When KClF6 in R-3 (+2.25% uniaxial strain along [11-20]) is calculated with r2SCAN (remark: without LO-TO splitting), the top zone-centre optical mode is 574 1/cm.
When C2INO in P-1 (at 8 GPa) is calculated with HSE06+D3, the calculated energy band gap is 1.75 eV.
When Si3Te4 in R-3m (on the lattice of Ge3Te4) is calculated with rVV10 (remark: doubtful), the density of electronic states g(E) within roughly 0.2 eV on either side of the Fermi level is 0.628 states/eV per atom.
When MgTiIrGa in F-43m is calculated with WC, the hole effective mass (harmonic mean over directions) is 0.712 mₑ.
We ran optB88-vdW on Al2GaN3 in R3 and found that its ΔE_f is -1.36 eV per atom.
When SrLaAuS3 in Cmcm is calculated with PBEsol, the ε(0) is 17.5.
We ran PBEsol on Ba2AgCuBi2 in P-6m2 and found that its lowest ω_opt(Γ) (< 0 if imaginary) is 37.02 1/cm.
We ran MACE-MPA-0 (machine-learned potential) on CaRu2O6 in P-31m and found that its bulk modulus B_0 is 68 GPa.
When In4N2PSb in P3m1 is calculated with CHGNet 0.3.0 (machine-learned potential) (remark: doubtful: it relaxed to a cell whose proportions differ from the given one's by over 8%; without LO-TO splitting), the top zone-centre optical mode is 402 1/cm.
When As2Se3 in C2/m (+3% uniaxial strain along [100]) is calculated with rVV10, the E(ε) − E(0) is 2.324 meV/atom and the stress along the uniaxial loading direction (positive for tension) is 0.906 GPa.
We ran PBEsol on Si3C in P3m1 and found that its volume per atom is 14.6 A^3/atom.
We ran HSE06 on Na2YBiSe4 in P2/m and found that its volume per atom is 26.3 A^3/atom.
When Li2CdZnSb2 in R3m is calculated with PBEsol (remark: without LO-TO splitting), the top zone-centre optical mode is 301 1/cm.
We ran PBEsol on SrCaAu2P2 in P-3m1 and found that its lowest ω_opt(Γ) (< 0 if imaginary) is 59.98 1/cm.
When Sn3PtO8 in Immm is calculated with WC, the PtO2–SnO2 mixing energy (Pnnm endmembers as reference) is 26.27 meV/atom.
In the lab, ZrGeO4 (I41/a) shows a bulk modulus of 238 GPa. When zirconium germanate in Cmmm is calculated with PBEsol, the bulk modulus B_0 is 218 GPa.
We ran r2SCAN+D3(BJ) on aluminum antimonide in P63/mmc and found that its Fermi velocity averaged over the Fermi surface is 8.545 10⁵ m/s.
We ran HSE06 on K2GaO2F in P-3m1 and found that its bulk modulus B_0 is 91 GPa.
When Ag2VPO6 in C2/m is calculated with PBEsol, the calculated minimum direct band gap is 1.510 eV.
We ran r2SCAN on BaIr2Sn2 in I4/mmm (remark: without LO-TO splitting) and found that its top zone-centre optical mode is 206 1/cm.
We ran SOGGA on YAlCO in R-3m and found that its electron band mass is 0.36 mₑ.
When ScInSSe in R3m is calculated with AK13, the hole effective mass (harmonic mean over directions) is 0.313 mₑ.
We ran DD-r2SCANH on Ba2YAu5S6 in C2/m (on the lattice of Ba2YAg5S6) and found that its calculated energy band gap is 1.52 eV.
We ran HSE06 on Ca3SnSe4 in Pm-3m (remark: doubtful: it includes the strain energy of another functional's geometry) and found that its SnSe–CaSe mixing energy (Fm-3m endmembers as reference) is 63.45 meV/atom.
As measured, unstrained MgGeO3 (Pbca) has an optical gap of 5.68 eV (polycrystal, 295 K, diffuse reflectance). We ran ωB97X on ilmenite-type MgGeO3 in R-3 (+1% uniaxial strain along [0001], other dimensions held) and found that its calculated minimum direct band gap is 11.11 eV.
We ran PBE0 on In6WO12 in R-3 (-1.2% uniaxial strain along [0001]) and found that its calculated minimum direct band gap is 4.495 eV.
We ran r2SCAN on Cs2NaLuF6 in Fm-3m (remark: without LO-TO splitting) and found that its top zone-centre optical mode is 479 1/cm.
When AlInGaBSb2As2 in Pm is calculated with r2SCAN, the calculated energy band gap is 0.00 eV.
When Ta2AuAl in I4/mmm is calculated with PBEsol, the bulk modulus B_0 is 192 GPa.
We ran GFN1-xTB (tight binding) on ordered W0.25Mo0.75S2 in P-6m2 (+1.12% shear strain between [1-100] and [0001]) (remark: doubtful: it relaxed to a cell whose proportions differ from the given one's by over 8%; without LO-TO splitting) and found that its top zone-centre optical mode is 443 1/cm.
We ran HSE06 on LaAlF6 in Fm-3m and found that its calculated minimum direct band gap is 9.294 eV.
We ran r2SCAN on CaYPd4In2 in P-6m2 and found that its ΔE_f is -0.81 eV per atom.